Simulation summary

Ir8Pt [C2/m] by MACE-MPA-0 (machine-learned potential) → volume 14.4 A^3/atom
Zn2CdS3 [Cmc21] by PBEsol → volume 20.9 A^3/atom
HfTi2Rh4In [C2/m] by PET-OMAD-S (machine-learned potential) → volume 15.5 A^3/atom
GaAl4N5 [I-4] by HSE06 → volume 10.6 A^3/atom
Cr4Sn [I4/m] by r2SCAN → volume 13.0 A^3/atom
Mg5PdAg4 [P4/mmm] by PET-MAD-S 1.6 (machine-learned potential) → volume 17.5 A^3/atom
AgCu5 [P4/mmm] by optPBE-vdW → volume 13.2 A^3/atom
Mn4AlFeCo2C8 [C2] by HSE06 (remark: doubtful) → volume 10.7 A^3/atom
Zr2CoPtCu2Al2 [P-4m2] by r²SCAN+rVV10 → volume 15.0 A^3/atom
Ti2AgAl3 [Cmmm] by EAM (force field) (remark: doubtful: it relaxed to a cell whose proportions differ from the given one's by over 8%) → volume 17.4 A^3/atom
Co3PtCu3 [R3m] by r2SCAN → volume 12.1 A^3/atom
PdCu3 [P63/mmc] by r²SCAN+D3(BJ) → volume 12.1 A^3/atom [expt.: PdCu3 (P4/mmm): volume = 12.50 Å³/atom (diffraction)]
IrZn8 [I4/mmm] by PET-MAD-S 1.6 (machine-learned potential) → volume 13.9 A^3/atom
Sc6NiPt3Cu6 [P-6] by r2SCAN → volume 16.8 A^3/atom
ZrTi2Co6P6 [Fmmm] by SevenNet-0 (machine-learned potential) → volume 12.5 A^3/atom
Pb3GeSe4 [Pm] by r²SCAN+rVV10 → volume 29.9 A^3/atom